Computed values

## MoNb<sub>5</sub> (#65)
r2SCAN+SOC results
electronic DOS in a window of about ±0.2 eV centered on the Fermi energy: 1.223 states/eV per atom

## AgSr<sub>2</sub>LiSb<sub>2</sub> (#187)
DFT (r2SCAN) results
hole effective mass (harmonic mean over directions): 0.124 m_e

## Zn<sub>3</sub>CdS<sub>3</sub>Te (#156), P = 0.5 GPa
OFR2 results
calculated lowest direct bandgap: 0.374 eV

## Sc2Co (I4/mcm)
hybrid DFT (HSE06) results
formation energy per atom: -0.06 eV/atom
observed: formation enthalpy = -80.2 kJ/mol, or -0.277 eV per atom (give or take 0.02, by direct synthesis calorimetry)

## ordered Ta<sub>0.5</sub>Nb<sub>0.5</sub>As<sub>2</sub> (#8), under uniaxial strain of -3% in the [001] direction
DFT (r2SCAN) results
strain energy per atom: 13.30 meV atom⁻¹
σ<sub>uniaxial</sub> (tensile > 0): -7.750 GPa

## MoNaLiSe<sub>4</sub> (#82)
DFT (r2SCAN) results
remark: without LO-TO splitting
highest Γ-point phonon frequency: 350 cm^-1

## SnCaNaK (#216)
PET-MAD-S 1.6 (machine-learned potential) results
polycrystalline shear modulus in the Voigt-Reuss-Hill approximation: 14.41 GPa
E<sub>VRH</sub>: 35.76 GPa
elastic stiffness constant C<sub>11</sub>: 39.11 GPa
elastic stiffness constant C<sub>12</sub>: 14.99 GPa
elastic stiffness constant C<sub>44</sub>: 16.22 GPa
polycrystalline Poisson's ratio ν (Hill average): 0.241

## Sn<sub>2</sub>Pd<sub>3</sub>Mg<sub>2</sub> (#160)
DFT-PBEsol results
bulk resistivity at room temperature: 12.5 μΩ cm

## WVP<sub>2</sub> (#26)
hybrid DFT (HSE06) results
electronic DOS in a window of about ±0.2 eV centered on the Fermi energy: 0.438 states/eV per atom

## ZnMnIn<sub>2</sub>F<sub>6</sub> (#225), ε<sub>biax</sub> = +2% in the (110) plane
DFT (r2SCAN) results
mean atomic volume: 14.8 Å³/atom

## Sc<sub>3</sub>InY<sub>2</sub>O<sub>6</sub> (#12)
HISS results
calculated bandgap: 0.00 eV

## 2H-NbS2 (P63/mmc)
HSE06+D3(BJ) results
minimum optical phonon frequency ω<sub>min</sub> at the Γ point (imaginary modes negative): 44.88 cm^-1

## Ti<sub>2</sub>B (#166)
DFT (r2SCAN) results
mean atomic volume: 14.3 Å³/atom

## AsNO (#9)
DFT-PBEsol results
static ε<sub>r</sub>: 7.9

## Zn<sub>4</sub>Ni<sub>2</sub>Y (#139)
DFT-PBEsol results
mean atomic volume: 14.2 Å³/atom

## HgCs<sub>2</sub>Po<sub>2</sub> (#12), under uniaxial strain of +1% in the [001] direction
DFT-PBEsol results
distance from polonium to the furthest atom in its first coordination sphere: 2.716 Å
mean strain normal to the load axis: -0.499 %

## MgAgKS<sub>2</sub> (#13)
DFT (r2SCAN) results
formation energy per atom: -1.16 eV/atom

## Pb<sub>2</sub>TiS<sub>3</sub>Se<sub>3</sub> (#156), using the TiSn<sub>2</sub>S<sub>3</sub>Se<sub>3</sub> cell parameters
r2SCAN+D3(BJ) results
average nearest-neighbour interatomic distance: 2.622 Å
mean distance d<sub>avg</sub> of the 6 nearest atoms from the Pb site: 2.698 Å

## SrBaK<sub>2</sub>Sb<sub>2</sub> (#115)
SCAN+rVV10 results
conduction-band effective mass: 0.23 m_e

## GaIn<sub>3</sub>SbAs<sub>3</sub> (#160)
PET-OMat-S (machine-learned potential) results
remark: without LO-TO splitting
highest Γ-point phonon frequency: 233 cm^-1

## ordered Rb<sub>2</sub>S<sub>0.5</sub>Se<sub>0.5</sub> (#166)
DFT-PBEsol results
static ε<sub>r</sub>: 6.3

## AgY<sub>2</sub>Mg (#225)
DFT (r2SCAN) results
mean atomic volume: 25.7 Å³/atom

## GeO2 (C2/m)
RPA@r2SCAN results
formation energy per atom: -1.84 eV/atom
observed: GeO2 (phase not stated): formation enthalpy = -536.8 kJ/mol (298 K)

## AlGa<sub>3</sub>AsSb<sub>3</sub> (#156), under uniaxial strain of -2% in the [11-20] direction
DFT-PBEsol results
minimum optical phonon frequency ω<sub>min</sub> at the Γ point (imaginary modes negative): 35.76 cm^-1

## AgCd<sub>3</sub>Nb<sub>3</sub>Ta<sub>3</sub> (#38)
WC results
mean atomic volume: 18.4 Å³/atom

## GaIn<sub>4</sub>P<sub>4</sub>Sb (#44), P = 1.5 GPa
r2SCAN+SOC results
calculated lowest direct bandgap: 0.451 eV

## K<sub>2</sub>CsAsO<sub>4</sub> (#121)
DFT (LDA) results
polycrystalline shear modulus in the Voigt-Reuss-Hill approximation: 10.99 GPa
E<sub>VRH</sub>: 30.37 GPa
elastic stiffness constant C<sub>11</sub>: 85.86 GPa
elastic stiffness constant C<sub>12</sub>: 26.87 GPa
elastic stiffness constant C<sub>13</sub>: 31.95 GPa

## Al<sub>2</sub>BaB<sub>2</sub>O<sub>7</sub> (#155)
DFT-PBEsol results
formation energy per atom: -2.55 eV/atom

## Cd2MnI6 (P-31m)
HISS results
max. atomic spin moment m<sub>s</sub>: 4.742 μ_B

## HgCuZr<sub>2</sub> (#123)
hybrid DFT (HSE06) results
elastic stiffness constant C<sub>13</sub>: 96.35 GPa
elastic stiffness constant C<sub>33</sub>: 163.3 GPa
elastic stiffness constant C<sub>44</sub>: 44.47 GPa
polycrystalline Poisson's ratio ν (Hill average): 0.368
v<sub>L</sub> (polycrystal): 3.974 km/s
aggregate shear-wave velocity V<sub>S</sub>: 1.817 km/s

## MoWNbTa (#99)
DFT-PBEsol results
formation energy per atom: -0.12 eV/atom

## In<sub>2</sub>Al<sub>2</sub>PBi<sub>3</sub> (#115)
DFT (r2SCAN) results
elastic stiffness constant C<sub>44</sub>: 30.52 GPa
polycrystalline Poisson's ratio ν (Hill average): 0.281
v<sub>L</sub> (polycrystal): 3.578 km/s
aggregate shear-wave velocity V<sub>S</sub>: 1.975 km/s
θ<sub>D</sub> from the mean sound velocity: 206.6 K